Calculated properties

2H-S₂Sn (P3̄m1), +2% biaxial (0001) strain at constant perpendicular cell length / optB86b-vdW / electron effective mass: 0.42 m_e
zinc-blende GaP / DFT (r2SCAN) / theoretical Eg (direct): 2.282 eV [expt.: smallest direct gap = 2.76 eV (E0 transition)]
m-HfO₂ / DFT-PBEsol / VRH shear modulus G: 104.8 GPa / isotropic Young's modulus in the Voigt–Reuss–Hill (VRH) scheme: 268.2 GPa / Poisson's ratio (Voigt–Reuss–Hill average): 0.280 / aggregate compressional wave velocity VP: 5.759 km s⁻¹ / speed of sound (shear waves, polycrystal): 3.186 km s⁻¹ [expt.: shear modulus = 109.2 GPa (powder, sonic resonance at room temperature), Young's modulus = 240 GPa (monoclinic, 298 K); HfO2 (phase not stated): Poisson's ratio = 0.25 (bulk value)]
antifluorite K₂Se / GLLB-SC (remark: doubtful) / hole effective mass mh* harmonically averaged over directions: 3.927 m_e
AgTi₂ (I4/mmm), +3% biaxial (001) strain at constant perpendicular cell length / DFT-PBEsol / density of states within about 0.2 eV of the Fermi energy: 0.648 states/eV per atom / average vF: 3.393 10⁵ m/s / Drude plasma energy ħω_p averaged over directions: 3.734 eV / basal-plane Drude plasma energy ħω_p: 3.426 eV / unscreened plasma frequency along c: 4.282 eV / ρ × λ (directional average): 15.07 10⁻¹⁶ Ω m²
C₂Ca-I (I4/mmm), [110] axis strained uniaxially by +3% / PBEsol+D3 / atomic volume: 16 Å³ per atom [expt.: unstrained C2Ca (P-1): volume = 16.32 Å³/atom (diffraction)]
Mo₂RuW (Fm3̄m), with the lattice vectors of NbWMo₂ / DFT-PBEsol / density of states within about 0.2 eV of the Fermi energy: 1.323 states/eV per atom / average vF: 3.483 10⁵ m/s / Drude plasma energy ħω_p averaged over directions: 6.883 eV / ρ × λ (directional average): 5.241 10⁻¹⁶ Ω m²
rock-salt BaS (Fm3̄m) / PW91 / theoretical energy gap: 2.2 eV [expt.: band gap = 3.78 eV]
TiVRu2 (Fm-3m) / LAK / ΔE_mix vs. Pm3̄m VRu and Pm3̄m TiRu: 18.30 meV/atom
SiGeO4 (Cmmm) / DFT-PBEsol / lowest zone-center optical phonon frequency (negative if imaginary): 181.5 1/cm / κl,avg (300 K): 49.73 W/m·K / average lattice thermal conductivity of the isotopically pure crystal at 300 K: 52.16 W/m·K
CsCl-type LiAg (Pm-3m), +2% biaxial strain in the (110) plane, other dimensions held / DFT-PBEsol (remark: without LO-TO splitting) / highest Γ-point phonon frequency: 331 1/cm
Ga2AlAs3 (I-4m2), +2.25% uniaxial strain along [100] / DFT (r2SCAN) / hole effective mass mh* harmonically averaged over directions: 0.163 m_e / energy difference ΔE with respect to the unstrained lattice: 4.259 meV/atom / uniaxial stress (+ tensile, − compressive): 2.591 GPa